Simulation summary

[PBEsol+D3(BJ)] cubic Mg2Ge(1 1 1) surface, 14.8 Å thin film: ionization energy = 2.90 eV
[HSE06@PBE] rock-salt BaSe(0 0 1) surface (No. 225), 16.4 Å thin film: ionization energy = 4.84 eV; vs observed: BaSe (cubic, Fm-3m): ionisation energy = 4.7 eV (298 K, photoelectric threshold)
[GGA-PBE] Sc2O3(10-11) surface (No. 167), 4.4 Å thin film: ionization energy = 5.01 eV
[PBE+D3(BJ)] epsilon-InSe, nanosheet, 3-layer slab: ionization energy = 5.48 eV
[GGA-PBEsol] beta-BaZn2As2(1 0 1) surface, 11.7 Å thin film: ionization energy = 4.45 eV
[HSE06@PBE] Ag2CO3(0 0 1) surface (No. 11), 5.0 Å thin film: ionization energy = 6.94 eV
[vdW-DF] CdTe(1 1 0) surface, 11.4 Å thin film: ionization energy = 5.23 eV; vs observed: ionisation energy = 5.78 eV ((110) face, photothreshold)
[r2SCAN+D3(BJ)] BiSbTe3 (No. 160), nanosheet, thickness 1 layer (remark: doubtful): ionization energy = 5.31 eV
[revPBE] IrCoGeSi(1 0 0) surface (No. 4), 4.6 Å thin film: ionization energy = 4.64 eV
[GGA-PBEsol] CaHgF4 (Cmmm), (100) surface, 10.9 Å film: ionization energy = 7.83 eV
[LDA] In2AsSb(11-20) surface (No. 156), 6.8 Å thin film: ionization energy = 5.21 eV
[HSE06@PBE] ilmenite MgSnO3(0001) surface, 18.6 Å thin film: ionization energy = 7.28 eV
[HSE06@PBE] alpha-cristobalite SiO2(1 0 0) surface (No. 96), 7.5 Å thin film: ionization energy = 9.40 eV; vs observed: SiO2 (amorphous): ionisation energy = 9.4 eV
[MS2] BN, sheet: ionization energy = 5.90 eV
[WC] Ga3AsSb2(1 0 0) surface (No. 44), 4.2 Å thin film: ionization energy = 4.88 eV
[r2SCAN+rVV10] SnPt2Se6 (C2/m), sheet, 2 layers: ionization energy = 5.41 eV
[revPBE] TiO2-II(1 0 0) surface (No. 60), 9.2 Å thin film: ionization energy = 7.64 eV; vs observed: TiO2 (phase not stated): ionisation energy = 7.3 eV
[HSE06@PBE] Ge3Si(10-10) surface (No. 186), H-terminated 10.3 Å slab: ionization energy = 4.75 eV
[WC] pyrite-type ZnSe2(1 1 0) surface, 6.7 Å thin film: ionization energy = 5.02 eV
[r2SCAN+D3(BJ)] In2Ga3As5(11-20) surface (No. 160), 4.1 Å thin film: ionization energy = 5.41 eV
[HSE06@PBE] ZnSnO3(1 0 0) surface (No. 12), 6.3 Å thin film: ionization energy = 7.62 eV
[LDA] rhombohedral GeSe, nanosheet, 2-layer slab (remark: doubtful): ionization energy = 4.81 eV; vs observed: GeSe (orthorhombic (GeS-type, Pnma)): ionisation energy = 5.47 eV (photoemission)
[GGA-PBE] tetragonal HfO2(1 0 0) surface, 16.0 Å thin film: ionization energy = 5.47 eV
[HSE] Al2NP(11-20) surface (No. 160), 3.5 Å thin film: ionization energy = 6.46 eV
[HSE06@PBE] zinc-blende CdS(1 1 0) surface (No. 216), 16.8 Å thin film: ionization energy = 6.65 eV; vs observed: CdS (phase not stated): ionisation energy = 6.7 eV (single crystal, (110) face, 1x1 surface)
[HSE] zinc-blende GaSb (F-43m), (110) surface, 17.3 Å film: ionization energy = 4.84 eV; vs observed: ionisation energy = 4.91 eV ((110) face)
[PBE+D3(BJ)] HfZrS4 (No. 10), nanosheet, 3-layer slab: ionization energy = 6.34 eV
[GGA-PBE] Si(1 1 0) surface, H-terminated 7.7 Å slab: ionization energy = 4.77 eV
[HSE] NaCdSb(0 1 0) surface (No. 62), 11.8 Å thin film: ionization energy = 4.25 eV
[WC] AgInTe2(11-20) surface (No. 160), 7.0 Å thin film: ionization energy = 4.94 eV
[r2SCAN+D3(BJ)] HfZr2TiSe8 (No. 10), nanosheet, 2-layer slab: ionization energy = 5.76 eV
[LDA] PbSe (No. 63), nanosheet, 3-layer slab: ionization energy = 4.56 eV